Calculated properties

At the PET-OMAD-S (machine-learned potential) level, CGePbSn (11-20) in R3m, #160 (4.1 Å film) shows a surface formation energy of 0.6 J/m2.
According to PBE+D3, CaCd2P2 (11-20) in P-3m1, #164 (6.4 Å film) has a calculated minimum vertical band gap of 0.559 eV. As measured, bulk CaCd2P2 (P-3m1) has a band gap of 1.58 eV (powder, photoluminescence).
According to r²SCAN, a neutral O vacancy (site 5 of 8) in Sc3Zn2InO8 in Cm (28-atom cell, from the pure elements) (remark: doubtful: it includes the strain energy of another functional's geometry) has a defect formation energy of 4.6 eV.
At the PBE level, Au2Ga3Tl in Fmm2, #42 shows a V/N of 21 Å3/atom.
According to SevenNet-l3i5 (machine-learned potential), AlGaInO6Sc in R3, #146 has an elastic stiffness constant C44 of 79.10 GPa, an ω_max(Γ) of the simulation cell of 651.5 cm⁻¹, an enthalpy of mixing ΔH_mix from the R3 end members Sc2InGaO6 and Al2InGaO6 of -0.238 meV/atom, a Poisson's ratio νH in the Hill approximation of 0.307, a polycrystalline longitudinal elastic wave velocity vl of 7.376 km s⁻¹ and a vt (polycrystal) of 3.890 km s⁻¹.
According to HSE06, a two-dimensional crystal of HfS4Zr in C2/m, #12 (2 layers) has an ionisation energy of 6.9 eV.
According to HSE06@PBE, Ag2BaSe4Sn (001) in I222, #23 (12.9 Å film) has an ionisation energy of 5.5 eV.
At the r²SCAN level, Fe3Re (0001) in P6_3/mmc, #194 (8.1 Å film) (remark: doubtful) shows a N(E) within ~0.2 eV of EF of 0.958 states/eV per atom, a spin polarisation near the Fermi level of -50.74 % and a largest atomic spin magnetic moment of 2.462 μ_B.
According to rev-vdW-DF2, NbMoSe3Te in P3m1 (under +0.8% of biaxial strain in the (0001) plane (on the ordered crystal's own axes)) (remark: doubtful) has a N(E) within ~0.4 eV of EF of 0.475 states/eV per atom.
At the r²SCAN level, a neutral Ta vacancy in 2H-tantalum diselenide (24-atom cell) (remark: doubtful) shows a N(E) within ~0.4 eV of EF of 0.524 states/eV per atom.
According to PBE, a neutral Mo vacancy (next to 4 S and 2 Se) in a sheet of WMo2S2Se4 (27-atom cell) (remark: doubtful: the moment doesn't fit the electron count, so bands are partly filled on this k-mesh) has a total spin magnetic moment of the cell of 1.466 μ_B and a largest atomic spin magnetic moment of 0.173 μ_B.
At the PBE level, Ge2Si5Sn in R3m, #160 shows a calculated HOMO-LUMO gap of 0.153 eV.
At the LDA (VWN) level, Cu2Pt (11-20) in P-3m1, #164 (5.4 Å film) shows a N(E) within ~0.2 eV of EF of 0.428 states/eV per atom.
At the LDA level, a neutral Ti vacancy in PbTiO3 (lead titanate) in P4mm, #99 (30-atom cell, from the pure elements) (remark: doubtful) shows a defect formation energy of 11.9 eV.
According to r²SCAN, the (010) surface of SnGeS2 in Cm (7.7 Å film) has an ionisation energy of 4.7 eV.
At the PET-MAD-S 1.6 (machine-learned potential) level, AlCoO3 (11-20) in R-3, #148 (4.8 Å film) shows a surface formation energy of 2.2 J/m2.
According to r²SCAN, a two-dimensional crystal of As2Br5ClI6Sb2 (remark: doubtful) has an electron affinity of 3.9 eV.
According to PBE, AgFeAs in P4/nmm (remark: doubtful) has a N(E) within ~0.2 eV of EF of 0.458 states/eV per atom.
According to revPBE, RuAl in R-3m (under +1% of biaxial strain in the (111) plane) has a N(E) within ~0.4 eV of EF of 0.745 states/eV per atom.
According to LDA, a neutral H interstitial defect in Mg6S7Zn in R-3m, #166 (42-atom cell, from the pure elements) (remark: doubtful: it includes the strain energy of another functional's geometry) has a defect formation energy of 1.9 eV.
At the PBEsol+D3 level, a Se-for-S substitution (site 2 of 3) in SSb2Te2 in P3m1, #156 (1 in 9) shows a calculated HOMO-LUMO gap of 0.000 eV.
At the PBE level, AlBN2 (010) in Pmc2_1, #26 (15.1 Å film) shows an electron affinity of 3.1 eV.
According to LDA, Mg4O5Zn (100) in C2/m, #12 (8.6 Å film) (remark: doubtful: the gap is so narrow that the bands may be crossed or inverted) has a calculated energy band gap of 0.0 eV.
According to SevenNet-l3i5 (machine-learned potential), InGa5As6 in P31m has a lowest ω_opt(Γ) (< 0 if imaginary) of 61.46 cm⁻¹.